Task: estimate the vdW-DF-cx result for the (11-20) surface of InGaN2 (R3m) (6.8 Å film).
Answer: conduction band minimum below the vacuum level 4.5 eV

Task: estimate the r²SCAN+D3(BJ) result for the (0001) surface of LuInO₃ (lutetium indium oxide) (#148) (9.8 Å film).
Answer: conduction band minimum below the vacuum level 1.3 eV

Task: estimate the r²SCAN result for a (10-10) film of AlN (about 8 Å thick).
Answer: conduction band minimum below the vacuum level 2.8 eV

Q: What does r²SCAN+D3(BJ) give for a sheet of Mo4Se5S3 (Cm) (1 layer) (remark: doubtful)?
A: The conduction band minimum below the vacuum level is 4.0 eV.

Task: estimate the HSEsol result for a diamond cubic Si(111) slab (#227) (9.4 Å film, hydrogen-capped).
Answer: conduction band minimum below the vacuum level 3.5 eV

Q: What does GGA-PBEsol give for a CdZnSSe(112̄0) slab (#160) (6.1 Å film)?
A: The conduction band minimum below the vacuum level is 4.0 eV.

Task: estimate the r²SCAN result for a SnGeS₂(010) slab (#8) (5.8 Å film).
Answer: conduction band minimum below the vacuum level 3.9 eV

Task: estimate the LAK result for a wurtzite MgTe(101̄0) slab (11.9 Å film).
Answer: conduction band minimum below the vacuum level 2.9 eV

Q: What does rev-vdW-DF2 give for a 2D sheet of 1T-HfSe₂ (#164) (4 layers)?
A: The conduction band minimum below the vacuum level is 5.3 eV.

Task: estimate the r²SCAN result for a SnSiO₄(100) slab (#5) (9.9 Å film).
Answer: conduction band minimum below the vacuum level 7.1 eV

Task: estimate the r²SCAN result for the (112̄0) surface of LiAlS₂ (lithium aluminum sulfide) (#156) (11.3 Å film).
Answer: conduction band minimum below the vacuum level 3.5 eV

Task: estimate the optB88-vdW result for a zinc-blende ZnS(110) slab (#216) (15.1 Å film).
Answer: conduction band minimum below the vacuum level 4.0 eV
In experiments on it, the electron affinity is 3.8 eV ((110) face, photoemission ionisation energy minus band gap).

Task: estimate the LDA result for a zinc-blende BP(110) slab (6.4 Å film).
Answer: conduction band minimum below the vacuum level 5.4 eV

Task: estimate the SCAN result for a rock-salt MgO(001) slab (6.4 Å film).
Answer: conduction band minimum below the vacuum level 1.3 eV
Experimentally, MgO (Fm-3m) has an electron affinity of 1 eV.

Q: What does r²SCAN give for the (112̄0) surface of Al₂O₃ (aluminum oxide) (#160) (9.0 Å film)?
A: The conduction band minimum below the vacuum level is 2.8 eV.
As measured, Al2O3 (amorphous) has an electron affinity of 3 eV.

Task: estimate the HSE06@PBE result for a LiYNCl(112̄0) slab (#160) (7.0 Å film).
Answer: conduction band minimum below the vacuum level 1.5 eV